Simulation summary

Rb2CrF4 in I4/mmm by r2SCAN+U → density 3.99 g/cm³, energy above competing phases 74 meV/atom
YAuO2(SeO4) in P-1 by r2SCAN+rVV10 → density 6.09 g/cm³, energy above competing phases 64 meV/atom, cohesive energy 4.57 eV/atom
Ga2S3 in P21/c by r2SCAN+D4 → volume 23 Å³ per atom [measured: Ga2S3 (Cc): volume 21.34 Å³/atom (294 K, diffraction)]
MoO in P42/mmc by r2SCAN+U → density 6.50 g/cm³, energy above competing phases 245 meV/atom